Calculated properties

## SrGeO3 in P212121, orthorhombic
G0W0 from r²SCAN results
computed band gap by G0W0: 6.49 eV
experiment: SrGeO3 (cubic perovskite, Pm-3m): band gap 2.7 eV

## K3VSe4 in I-42m, tetragonal, (112) face
r²SCAN+rVV10 results
remark: perhaps lowered by a distortion
surface energy: 0.17 J/m2

## Na24Er7SbBr48 in P-1
r²SCAN+rVV10 results
density: 4.16 g/cm³
energy above competing phases: 9 meV/atom

## Rb5DyO4 in Pmmn, orthorhombic
a learned potential, on slabs that it relaxed and DFT didn't results
mean surface energy of the equilibrium shape, from slabs that a learned potential relaxed and DFT didn't: 0.37 J/m²
share of the equilibrium shape on its main form of face, from slabs that a learned potential relaxed and DFT didn't: 41 %
flatness of the equilibrium shape, from slabs that a learned potential relaxed and DFT didn't: 1.4
elongation of the equilibrium shape, from slabs that a learned potential relaxed and DFT didn't: 1.03
sphericity of the equilibrium shape, from slabs that a learned potential relaxed and DFT didn't: 0.891

## V3Cr4 in R3m, rhombohedral, NSP calculation
r²SCAN results
formation energy: 0.08 eV/atom

## CeMn2Ge4O12 in P4/nbm, tetragonal, Mg_{i}
r²SCAN+U results
remark: with one Mn atom pushed out of its site, may include the filling of a band
voltage for one added Mg atom: 1.84 V

## TiBe16Si15As32 in I-4, tetragonal
HSEsol results
computed band gap with spin-orbit coupling: 1.43 eV
density: 4.19 g/cm³
energy above competing phases: 28 meV/atom

## NaNdO2 in I41/amd
r²SCAN results
density: 5.37 g/cm³
energy above competing phases: -97 meV/atom

## In4SbS3 in I4/mmm, tetragonal
r²SCAN+rVV10 results
elongation of the equilibrium shape: 1
flatness of the equilibrium shape: 1.02
mean surface energy of the equilibrium shape: 0.37 J/m²
formation energy of a 5 nm particle: -0.406 eV per atom
sphericity of the equilibrium shape: 0.93
share of the equilibrium shape on {001}: 1.2 %

## IrZnIn in Pnma, orthorhombic, (112) face
r²SCAN results
surface energy: 1.21 J/m2

## wurtzite AlN in P63mc, (11-20) surface
r²SCAN+rVV10 results
surface energy: 2.71 J/m2

## CaPt2Al2 in P4/nmm
r²SCAN results
magnetic moment: 0.00 μB/atom

## chalcopyrite BeSnAs2, gap: HSE06, wavelength: 589, thickness: 500
r²SCAN results
computed Kane energy of the transition across the least direct gap: 0.00 eV

## Ti11OsB24 in R-3m, (10-11) surface
r²SCAN results
work function: 4.61 eV

## CrTi15N8 in Imm2, no spin
r²SCAN results
formation energy: -1.38 eV/atom

## CoGa2Al6 in P-62m, (11-20) surface, no spin
r²SCAN results
surface energy: 1.25 J/m2